Crystal  Space group  Case  Method  Remark  Result  lab value
Co(CH₂CHCH₂)(CO)* → Co(CO)* + CH₂CHCH₂* on Co/Si-terminated CoSi(100)  -  -  optB88-vdW//rev-vdW-DF2  the same calculation in rev-vdW-DF2 missed its lab check; the saddle has no imaginary mode on a rigid slab  ETS − EIS, with the adsorbed reactant as initial state 0.90 eV  -
α-cristobalite SiO₂(101) with 4.9 Q³ silanols/nm²  -  Br atom (bonded to Al; accepting an H bond from O; one of 2 alike) of intact adsorbed AlBr3, adsorption density 0.61 nm⁻²  r²SCAN on r²SCAN+rVV10 geometries  -  ground-state Bader charge of Br -0.76 e; Q_Bader of Br (final state, incl. core-hole charge) 0.04 e; change in adsorbate Bader electron population from the ground state to the core-hole state (overestimates electron transfer) 0.08; range (max − min) of Br 3d5/2 shifts over like atoms in the initial-state approximation 0.12 eV  -
amorphous Al2O3 with 7.2 OH per nm²  -  HfCl4 adsorbed on a full inhibitor layer of acetylacetone (enol) (bound by Hacac + OH* → C5H7O2* + H2O; 3.6 per nm²), 1.11 nm² cell  optB88-vdW//r²SCAN+rVV10  not checked against measurements; one patch of a glass that a learned potential made; the slab has a lower form  ΔE_ads for the molecularly adsorbed state (negative = stable) -1.69 eV  -
PTa  I4₁md  isolated [110] wire in vacuum, 0.77 nm in diameter,, 14-atom Ta₇P₇ repeat unit  RPBE on rescaled r²SCAN geometries  this method missed its lab check on elements' work functions; partly reconstructed from the ideal cut  work function 4.31 eV  -
aqueous cleavage of the Si-O bond of SiF2-O in the ring SiF2O(SiH2O)3 (a cluster model of SiO2) by HF with H3O⁺  -  associative route in 1 M pre-associated etchant with 3 extra explicit solvent waters  ωB97M-V/SMD//B3LYP-D4  this method missed its lab check  gas-phase electronic component of the free-energy barrier at 25 °C 32.4 kJ mol⁻¹; continuum solvation term of the activation Gibbs energy ΔG‡ at 25 °C -56.6 kJ mol⁻¹; ZPE correction to the activation free energy at 25 °C 16.0 kJ mol⁻¹; thermal enthalpy term in the activation free energy at 25 °C -2.0 kJ mol⁻¹; entropy term (-TΔS) of the free energy barrier at 25 °C 63.2 kJ mol⁻¹  -
the gas-phase dissociative electron attachment e⁻ + SnF4(NH3) → SnF3(NH3)⁻ (as loosely held pieces) + F  -  -  PBE0-D3(BJ)//ωB97X-D3(BJ)  not checked against measurements  thermochemical onset at 0 K 1.19 eV  -
Ge  -  N substitutional complexed with interstitial O, ground-state structure at each charge state q  DD-r²SCAN  -  relaxation volume of the defect with charge +1, electron chemical potential at the VBM -11.8 Å³; ΔV_rel (q = +1, EF = EC) -4.0 Å³; biaxial strain coefficient of the defect formation energy ((001) plane, tensile positive), lowest value over all orientations, charge state +1, Fermi energy at the valence-band edge 57 meV/%; largest (most positive) strain derivative of the formation energy among defect orientations, (001) biaxial tension, charge state +1, Fermi level at the valence band maximum 77 meV/%; strain derivative of the defect formation energy for uniaxial stress along [110] (tensile strain positive), charge state +1, EF at the VBM, minimum over defect orientations -4 meV/%; formation energy change per unit tensile strain under [110] uniaxial stress, highest value over orientations, q = +1, EF at the valence band maximum 73 meV/%  -
SiH₂I adsorbed on Ru/Si-terminated CsCl-type RuSi(110)  -  -  rev-vdW-DF2  -  shortest Si–Ru bond length between adsorbate and surface 2.38 angstrom; shortest I–Ru bond length between adsorbate and surface 2.79 angstrom; silicon–hydrogen bond length in the adsorbate 1.50 angstrom; silicon–iodine bond length in the adsorbate 2.64 angstrom  -
pristine Mo(110)  -  reaction C4H10N* → C4H8 + NH2* at a full inhibitor layer of butylamine (bound by BuNH2 → C4H10N* + ½ H2; 5.9 per nm²), supercell area of 1.54 nm²  r²SCAN+rVV10  -  H–N bond length of the newly formed bond in the product 1.02 angstrom  -
B2 CaCd  -  r2SCAN-optimized geometry  r²SCAN + spin-orbit coupling  -  vF (Fermi-surface average) 8.89 ×10⁵ m/s  -
zinc-blende InP  F-43m  interstitial P, charge 0, spin 1/2, about Cs symmetry, nucleus: P with 4 In at 2.53 to 2.56 Å, 4.93 Å from the atom with the most spin, mean of 2 alike  HSE06 hybrid DFT  the isotropic part lacks core polarization  A_iso(³¹P) 64.8 MHz; ³¹P anisotropic hyperfine coupling constant b (A∥ = a + 2b) 9.21 MHz  -
free-standing (110) slab of monoclinic (P21/c) ZrO₂ with 8 cation layers  -  surface peroxide formed by adding 3 O to each face of the 39 Å² cell  LDA on r²SCAN+rVV10 geometries  not checked against measurements  E_surf (mean of both faces, relative to the crystal and free O2 at 0 K) 1.65 J m-2; energy with respect to the bulk monoclinic (P21/c) phase and isolated O₂ at 0 K 496.3 meV per cation; peroxide formation energy per added O, referenced to the clean slab and O₂ (negative = exothermic) 0.070 eV; abs(E_vac(top face) − E_vac(bottom face)) 0.00 eV  -
otherwise H-passivated Si(001)-2×1 surface  -  reaction Ge2H6(g) → GeH3* + GeH3* (dissociative adsorption; GeH3 goes to the Si atom and GeH3 to the C atom) at the two atoms of one dimer (bare Si and bare C), surface supercell of 2.36 nm²  transition-state theory on ωB97M-V//r²SCAN+rVV10 with a CCSD(T) cluster correction  r2SCAN+rVV10 missed its lab check on barriers  common logarithm of the rate constant in s⁻¹ for the adsorbed reactant to cross the barrier at 800 °C 9.3; common logarithm of the rate constant in s⁻¹ for the adsorbed reactant to cross the barrier at 1000 °C 9.8  -
gaseous WF4  -  -  PBE0-D3(BJ)  -  total dipole moment 0.00 D; orbital energy of the HOMO -7.31 eV; computed E_LUMO − E_HOMO 3.95 eV; ZPE 23.1 kJ mol⁻¹; S° at T = 298 K 331 J/(mol K); harmonic frequency of the mode with the highest IR intensity 724 cm^-1  -
Na2CdPb  F-43m  -  r2SCAN meta-GGA  -  lattice parameter along the a axis 7.372 angstrom  a = 7.39 Å (diffraction)
NiCl₂(101̄4)  -  reaction NiBr* + Cl* → Ni vacancy + NiClBr(g) at a top Ni atom (originally bonded to 5 Cl), cell area 1.44 nm²  rev-vdW-DF2//r²SCAN+rVV10  not checked against measurements  ΔE_des of the etch product 2.75 eV  -